First-principles data

cubic BaGaH5 [F-43m, cubic] was studied in r2SCAN, where its magnetic moment equals 0.0 μ_B/atom. Within r2SCAN, Cu3PS4 [Pmn21] is found to have a magnetic moment of 0.0 μ_B/atom. Within G0W0 from r²SCAN, 2H-tin disulfide [P-3m1, trigonal] is found to have a minimum direct gap from r²SCAN-based G₀W₀ of 2.96 eV and a lowest direct bandgap relative to the fundamental bandgap (one-shot GW from r2SCAN) of 0.37 eV. In the lab, it shows a smallest direct gap of 2.88 eV (CdI2 type, single crystal, forbidden direct transitions, optical absorption). Within r2SCAN, zircon terbium vanadate (remark: without LO-TO splitting) is found to have a highest-frequency Γ mode without LO–TO splitting of 915 cm^-1. Experiment gives TbVO4 (I41/amd) a highest zone-centre phonon of 885 cm⁻¹ (Raman).